Simulation summary

With PET-OMAD-S+D3(BJ) (machine-learned potential), we obtain for tetragonal PdNaCsI2Br4 (space group I-4m2) (at 1.5 GPa) an atomic volume of 28.7 Å3/atom. With PBE+D4+U, we obtain for a sheet of ZnO (+3% biaxial strain in its plane) an ionization energy of 4.83 eV. Calculations on cubic ordered AlSb0.75P0.25 (space group P-43m) with r2SCAN yield a mass per unit volume of 3.874 g/cm^3, an average nearest-neighbor distance ⟨d_NN⟩ of 2.523 Å, a lattice parameter a of 6.001 Å and a mean Al-site bond distance (CN = 4) of 2.601 Å. Calculations on InGaO3 (space group P63/mmc) with PBE yield an atomic volume of 12.0 Å3/atom. Experimentally, InGaO3 (P63/mmc) has a volume of 11.42 Å³/atom (diffraction). With PBE, we obtain for Ag6SnSb (space group Pmm2) (+3% biaxial strain in the (001) plane) an atomic volume of 20.5 Å3/atom. With r2SCAN, we obtain for cubic ordered Hf0.75Ti0.25N (space group Pm-3m) (+2% biaxial strain in the (111) plane) an atomic volume of 11.3 Å3/atom. Calculations on hexagonal Li6CSe (space group P-6m2) (at 3 GPa) with PBEsol yield an atomic volume of 12.1 Å3/atom. Calculations on orthorhombic SnAuAg2 (space group Pmm2) with RPBE yield a ΔE_f of -0.05 eV/atom. Calculations on tetragonal TaScBa2O6 (space group P4/mmm) (-3.6% biaxial strain in the (001) plane, other dimensions held) with HSE06+D3(BJ)-ATM yield a calculated energy band gap of 2.35 eV. As measured, unstrained TaScBa2O6 (Fm-3m) has a band gap of 4.66 eV (powder, diffuse reflectance). Calculations on tetragonal GaAlSc2P4 (space group P4/mmm) with PBE yield a mass per unit volume of 3.538 g/cm^3, an average nearest-neighbor distance ⟨d_NN⟩ of 2.586 Å, a lattice parameter a of 3.672 Å, a lattice parameter c of 10.81 Å and a mean P-site bond distance (CN = 6) of 2.632 Å. With PBEsol, we obtain for tetragonal SiWO5 (space group I4mm) (remark: doubtful) an effective mass of electrons of 1.06 mₑ. With HSE06@PBE, we obtain for trigonal ordered Mo0.5W0.5Se2 (space group P-3m1) (+2.4% uniaxial strain along [11-20]) a calculated energy band gap of 1.17 eV. Experimentally, Mo0.5W0.5Se2 (monolayer, P63/mmc) has an optical gap of 1.63 eV (monolayer, 12 K, photoluminescence). Calculations on orthorhombic PtCo2Fe (space group Pmm2) (+2.4% uniaxial strain along [010]) with PBEsol yield a calculated energy band gap of 0.00 eV. Calculations on ferroelectric lithium tantalate (space group R3c) (-0.5% biaxial strain in the (0001) plane) with PBE yield a calculated lowest direct bandgap of 3.742 eV. As measured, unstrained LiTaO3 (R3c) has a smallest direct gap of 4.9 eV (298 K). Calculations on orthorhombic Ru5PdGeSi5 (space group Pmm2) (on the lattice of PdNi5GeSi5) with PBEsol yield a density of states within about 0.4 eV of the Fermi energy of 0.664 states/eV per atom. With PET-OMat-S (machine-learned potential), we obtain for fluorite CdF2 (space group Fm-3m) (+1% biaxial strain in the (111) plane) an atomic volume of 13.9 Å3/atom. Experiment gives unstrained CdF2 (Fm-3m) a volume of 13.03 Å³/atom (diffraction). Calculations on monoclinic ScSb3Se3Te3 (space group Cm) with PBE yield a lattice parameter a of 14.68 Å, a b-axis length of 4.057 Å, a lattice parameter c of 11.24 Å, a mass per unit volume of 5.126 g/cm^3, an average nearest-neighbor distance ⟨d_NN⟩ of 2.746 Å and a β (conventional cell) of 94.55 degrees. Calculations on LiF2H (space group R-3m) (-2% biaxial strain in the (0001) plane) with PET-OMat-S (machine-learned potential) yield a strain-induced change in total energy of 2.017 meV/atom and an average of the two in-plane principal stresses (tension taken as positive) of -1.934 GPa. Calculations on orthorhombic Mn6EuGe5Si (space group Cmcm) with PBE+U yield a ΔE_f of -0.22 eV/atom. Calculations on monoclinic YSc7N8 (space group C2/m) with PBE yield a mass per unit volume of 4.495 g/cm^3, an average nearest-neighbor distance ⟨d_NN⟩ of 2.239 Å, a lattice parameter a of 10.70 Å, a b-axis length of 3.228 Å, a lattice parameter c of 11.20 Å and a β (conventional cell) of 100.0 degrees. Calculations on orthorhombic ordered PtGe0.5Si0.5 (space group Pmc21) with SevenNet-0 (machine-learned potential) yield a ΔE_f of -0.58 eV/atom. Calculations on orthorhombic Al2GaN3 (space group Immm) (-0.8% uniaxial strain along [100]) with CHGNet 0.3.0+D3(BJ) (machine-learned potential) yield a strain-induced change in total energy of 0.515 meV/atom and an applied uniaxial stress (σ > 0 for tension) of -2.465 GPa. Calculations on monoclinic ZrS2 (zirconium disulfide) (space group P21/c) with r²SCANh yield a calculated energy band gap of 1.38 eV. Experiment gives ZrS2 (phase not stated) a band gap of 1.68 eV (single crystal, 298 K, indirect, E perpendicular to c, optical transmission). With r²SCAN+D3(BJ), we obtain for IrTe2 (space group P-3m1) (+1.5% biaxial strain in the (11-20) plane) a calculated energy band gap of 0.00 eV. Experiment gives unstrained IrTe2 (C2/m) a band gap of 0 eV (a metal, no gap).